DFT results

rock-salt cadmium oxide, -0.8% biaxial strain parallel to (001) by PET-OMAD-S (machine-learned potential) (remark: without LO-TO splitting) -> top zone-centre optical mode 284 cm-1 [expt.: unstrained CdO (rocksalt, Fm-3m): highest zone-centre phonon = 262 cm⁻¹ (infrared measurements)]
tetragonal BaMg3La2 (space group P4/mmm, #123), under uniaxial strain of -4.5% in the [110] direction, other dimensions fixed by hybrid DFT (HSE06) -> calculated energy band gap 0.0 eV
Ca2VAsO7 (space group Cm), +0.5% uniaxial strain along [100] by PET-MAD-S 1.6 (machine-learned potential) -> strain energy 0.119 meV atom⁻¹, tension-positive uniaxial stress 0.526 GPa
tetragonal beryllium sulfide (BeS) (space group P4/nmm, #129) by rev-vdW-DF2 -> mean atomic volume 16 A^3/atom